Calculations on AgLiS (Cmme) with SCAN yield a computed minimum vertical band gap of 2.616 eV.
With r2SCANh, we obtain for LuMgNO (P4/mmm) a computed minimum vertical band gap of 2.059 eV.
Calculations on WPtSrO6 (P312) (cell parameters taken from BaPtWO6) with vdW-DF-C09 yield a computed minimum vertical band gap of 1.801 eV.
Calculations on CaSb2HfO6 (R3) with HSEsol yield a computed minimum vertical band gap of 4.472 eV.
With SCAN+rVV10, we obtain for CdZnMg2Se4 (I-4) a computed minimum vertical band gap of 2.267 eV.
With evGW0@r2SCAN, we obtain for Rb2NaAsF6 (Fm-3m) a computed minimum vertical band gap of 7.926 eV.
With B1WC, we obtain for AlIn2GaN4 (Cmmm) a computed minimum vertical band gap of 1.746 eV.
In the lab, unstrained SrTe (Fm-3m) shows a smallest direct gap of 3.6 eV (optical spectroscopy). With r2SCAN meta-GGA, we obtain for SrTe (P63/mmc) (-1.2% uniaxial strain along [11-20]) a computed minimum vertical band gap of 2.433 eV.
Experimentally, unstrained SiC (cubic, F-43m) has a smallest direct gap of 6.0 eV (300 K). With HLE17, we obtain for SiC (P3m1) (+1.5% [11-20] uniaxial strain) a computed minimum vertical band gap of 3.721 eV.
With TM, we obtain for Ag2MgSiSe4 (I-42m) (+3% [001] uniaxial strain) a computed minimum vertical band gap of 1.019 eV.
Calculations on Sn4PbSeTe4 (I4mm) with HSE06 hybrid DFT yield a computed minimum vertical band gap of 0.421 eV and an orientationally averaged effective hole mass (harmonic average) of 0.092 m₀.
Calculations on NiZrHfS4 (Cm) (under biaxial strain of -1% in the (001) plane) with HISS yield a computed minimum vertical band gap of 1.132 eV, a strain energy per atom of 2.086 meV atom⁻¹ and a ⟨σ_∥⟩ (tension positive) of -1.795 GPa.